CdTl3SbO5 in #2 | r2SCAN+rVV10 | density: 8.26 g/cm³ | energy above competing phases: 23 meV/atom | cohesive energy: 3.74 eV/atom
Tc7U4Si6 in #229 | r2SCAN | density: 10.88 g/cm³ | energy above competing phases: -78 meV/atom | cohesive energy: 6.11 eV/atom | states at Fermi level: 0.49 per eV per atom
CsCl-type caesium auride | PBE | density: 6.55 g/cm³ | energy above competing phases: -60 meV/atom | cohesive energy: 2.20 eV/atom; vs experiment: density = 7.065 g/cm³ (CsCl type)
Fe2TiSc3Si4 in #8 | r2SCAN | largest atomic moment: 1.84 μB | magnetisation: 0.00 T | size of the spin polarisation at Fermi level: 0.0 %
VPS3 in P-31m, orbitals: P S V | r2SCAN+rVV10 | share of V d at the bottom of a free layer's empty states: 27 %
α-calcium chromite | r2SCAN+rVV10 | net magnetic moment: 0.00 μB/atom
Hf2CdSrO6 in #44 | r2SCAN+rVV10 | volume: 13.0 Å³/atom
NaCl-type scandium monosulphide | r2SCAN | bulk modulus: 107 GPa
Ca2Co2O5 in Ima2 | r2SCAN+U | calculated band gap: 0.00 eV
TiFeCoGe in P4/nmm | r2SCAN | density: 7.98 g/cm³ | energy above competing phases: 73 meV/atom | cohesive energy: 4.87 eV/atom | states at Fermi level: 0.26 per eV per atom
CoCu2O3 in #59 | r2SCAN+U | density: 6.38 g/cm³ | energy above competing phases: 38 meV/atom
ScAuSi in F-43m | r2SCAN+rVV10 | density: 7.75 g/cm³ | cohesive energy: 5.01 eV/atom
Ni3Li2Si in #194 | r2SCAN | volume: 12.0 Å³/atom
UOSe (uranium oxide selenide) in #129 | r2SCAN+rVV10 | net magnetic moment: 0.67 μB/atom
Lu6PtI10 in P-1 | r2SCAN+rVV10 | net magnetic moment: 0.00 μB/atom
Fe2Sr3O5 in #71 | r2SCAN+rVV10 | density: 5.29 g/cm³ | energy above competing phases: 51 meV/atom | cohesive energy: 5.44 eV/atom
MnFe2Si in #225 | r2SCAN | net magnetic moment: 0.00 μB/atom; vs experiment: saturation moment per atom = 0.65 μB (magnetization)
Gd2MgSiO6 in P21/c | r2SCAN | calculated band gap: 4.74 eV
Rb4TeBr2 in #139 | HSE06 | calculated least direct gap: 2.82 eV
NiNaAs in #194 | r2SCAN | bulk modulus: 53 GPa
CrMnB8 in P2/m | r2SCAN | shear modulus: 271.4 GPa | Young's modulus: 616 GPa
FeTlCl4 in #88 | r2SCAN+U+rVV10 | net magnetic moment: 0.00 μB/atom
W2VNaO8 in #1 | r2SCAN+U | net magnetic moment: 0.17 μB/atom
Si7B6O23 in #46 | r2SCAN | volume: 23.9 Å³/atom